First-principles data

monoclinic Ba3Sr3Ir3Al2Ga in Cm, #8 (-1.6% [010] uniaxial strain) was studied in r2SCAN meta-GGA, where its V/N equals 34.9 Å^3/atom.

cubic VMnFeGa in F-43m, #216 (+2.4% [111] uniaxial strain) was studied in rVV10, where its V/N equals 12.2 Å^3/atom.

Within r²SCAN+D3(BJ)-ATM, Bi2SbGaSe6 in R3m is found to have a V/N of 26.9 Å^3/atom.

Within DFT (PBEsol), CdZnO2 in I41/amd is found to have a V/N of 11.5 Å^3/atom.

Within DFT (PBEsol), rhombohedral TiGaBr6 in R-3, #148 is found to have a V/N of 25.9 Å^3/atom.

trigonal InGa7Te2Se6 in P3m1, #156 (+2.4% equibiaxial strain in (0001)) was studied in rev-vdW-DF2, where its V/N equals 27.9 Å^3/atom.

rhombohedral ScPdCu3Ni in R3m, #160 (+0.5% equibiaxial strain in (0001)) was studied in PET-OMat-S (machine-learned potential), where its V/N equals 13.6 Å^3/atom.

Within PET-OMat-S (machine-learned potential), trigonal SnHgS2 in P-3m1, #164 (remark: doubtful: it relaxed to a cell whose proportions differ from the given one's by over 8%) is found to have a V/N of 29.2 Å^3/atom.

trigonal Ga2TeS in P3m1, #156 (P3m1 chemical order, 17% hetero-pairs) was studied in rev-vdW-DF2, where its V/N equals 26.2 Å^3/atom.

triclinic C10H18Br2N4S2Sn in P-1, #2 (external pressure of 0.5 GPa) was studied in PET-OMat-S+D3(BJ) (machine-learned potential), where its V/N equals 10.9 Å^3/atom. Experimentally, C10H18Br2N4S2Sn (P-1) at ambient pressure has a volume of 11.75 Å³/atom (293 K, diffraction).

Within r2SCAN meta-GGA, trigonal MgZn5Se2Te4 in P3m1, #156 (+2.4% equibiaxial strain in (0001)) is found to have a V/N of 28.3 Å^3/atom.

Within CHGNet 0.3.0 (machine-learned potential), CsCl-type LuZn (-2.4% equibiaxial strain in (001)) is found to have a V/N of 21.2 Å^3/atom. Experimentally, unstrained LuZn (Pm-3m) has a volume of 21.27 Å³/atom (diffraction).

Within r2SCAN meta-GGA, orthorhombic Ni3Cu2Zn3 in Immm, #71 (-3% equibiaxial strain in (001)) is found to have a V/N of 11.1 Å^3/atom.

MoO3-II in P21/m (-1% biaxial strain in the (001) plane) was studied in rev-vdW-DF2, where its V/N equals 12.7 Å^3/atom. As measured, unstrained MoO3 (Pnma) has a volume of 12.68 Å³/atom (293 K, diffraction).

Within DFT (PBEsol), RuPt4NiSi4 in Amm2 is found to have a V/N of 14.1 Å^3/atom.

Within TPSSh, tetragonal Sr2Ca2Sb2Se in I4/mmm, #139 is found to have a V/N of 35.1 Å^3/atom.

Within r2SCAN meta-GGA, monoclinic Hf2TiTaO8 in C2/m, #12 is found to have a V/N of 11.9 Å^3/atom.

HfMo2 in Fd-3m was studied in r2SCAN meta-GGA, where its V/N equals 17.9 Å^3/atom. Experiment gives it a volume of 17.90 Å³/atom (diffraction).

hexagonal NaNbO2 in P-6m2, #187 was studied in DFT (PBEsol), where its V/N equals 11.0 Å^3/atom. Experiment gives NaNbO2 (P63/mmc) a volume of 11.01 Å³/atom (diffraction).

Within HSE06 hybrid DFT, rhombohedral CuSiPS in R3m, #160 is found to have a V/N of 17.8 Å^3/atom.

triclinic C11H15CuCl2N2O2 in P1, #1 was studied in r²SCAN+D3(BJ), where its V/N equals 9.6 Å^3/atom.

fluorite-type cobalt disilicide was studied in WC, where its V/N equals 12.5 Å^3/atom. In experiments on it, the volume is 12.87 Å³/atom (diffraction).

tetragonal LaBiTe in P4/nmm, #129 was studied in DFT (PBEsol), where its V/N equals 31.4 Å^3/atom.

tetragonal Cu2ZnO4 in I41/a, #88 was studied in PET-MAD-S 1.6 (machine-learned potential), where its V/N equals 9.7 Å^3/atom.